DFT results

With HSE06 hybrid DFT, we obtain for lithium orthotantalate (space group Pmn2<sub>1</sub>, #31) (uniaxial [001] strain of -0.5%) a theoretical smallest direct gap of 7.257 eV. Measurements on unstrained Li3TaO4 (alloy, Fm-3m) find a smallest direct gap of 4.95 eV (diffuse reflectance).
With DFT (PBEsol), we obtain for GaAl<sub>4</sub>P<sub>5</sub> (space group Cm, #8) ((001) in-plane biaxial strain of +2%) a reciprocal of the direction-averaged inverse hole effective mass of 0.311 m_0, a strain energy per atom of 7.362 meV/atom and a mean biaxial stress (tension positive) of 2.890 GPa.
Calculations on GaAlP<sub>2</sub> (space group Cm, #8) with r2SCAN meta-GGA yield a mean distance d<sub>avg</sub> of the 4 nearest atoms from the P site of 2.366 Å.
With DFT (PBEsol), we obtain for Sn<sub>2</sub>Ge<sub>3</sub>Si<sub>3</sub> (space group Cm, #8) (+2.4% strain along [100], no Poisson relaxation) a density of states N(E) averaged over approximately E<sub>F</sub> ± 0.4 eV of 0.074 states/eV per atom, a strain energy per atom of 5.757 meV/atom and a uniaxial normal stress (compression negative) of 3.041 GPa.
With DFT (PBEsol), we obtain for MgZn<sub>3</sub>S<sub>2</sub>Se<sub>2</sub> (space group Pm, #6) (+2.4% [001]/[100] shear strain) a theoretical smallest direct gap of 1.476 eV.
With r2SCAN meta-GGA, we obtain for HfGe<sub>3</sub>O<sub>8</sub> (space group Cmmm, #65) ((001) in-plane biaxial strain of -3.6%) (remark: doubtful) a strain energy per atom of 37.38 meV/atom.
Calculations on FePdCo2 (space group I4/mmm) with r2SCAN meta-GGA yield an a of 3.662 Å, a c-axis length of 7.345 Å, a crystallographic density D<sub>x</sub> of 9.447 g cm⁻³, a mean nearest-neighbor separation of 2.589 Å, a shortest Fe–X distance (X in the first shell) of 2.589 Å and a first-shell Fe bond distance (max.) of 2.593 Å.
With SCAN, we obtain for a sheet of Sn3GeSSe7 (-1% biaxial strain in its plane) (remark: doubtful) a VBM depth below vacuum of 6.06 eV.
Calculations on LaSb<sub>5</sub>O<sub>12</sub> (space group R-3m, #166) ((0001) in-plane biaxial strain of +2.4%) with PW91 (remark: doubtful) yield a reciprocal of the direction-averaged inverse hole effective mass of 2.241 m_0.
With MACE-MPA-0 (machine-learned potential), we obtain for Ti<sub>6</sub>GaPb (space group Pm-3, #200) a polycrystalline longitudinal sound velocity of 4.852 km s⁻¹, a shear sound speed (polycrystalline) of 2.451 km s⁻¹ and a Debye temperature Θ<sub>D</sub> from the average sound velocity of 315.9 K.
Calculations on silver antimony selenide (space group P3m1, #156) with DFT (PBEsol) yield a crystallographic density D<sub>x</sub> of 5.577 g cm⁻³, a mean nearest-neighbor separation of 2.596 Å, an a of 4.675 Å, a c-axis length of 6.097 Å and a mean distance d<sub>avg</sub> of the 5 nearest atoms from the Ag site of 2.861 Å. In the lab, AgSbSe2 (halite, Fm-3m) shows a density of 6.6 g/cm³.
With DFT (PBE), we obtain for Ag2ZnPbS4 (space group I-42m) (+1.2% biaxial strain in the (100) plane) (remark: doubtful) a density of states N(E) averaged over approximately E<sub>F</sub> ± 0.2 eV of 0.250 states/eV per atom.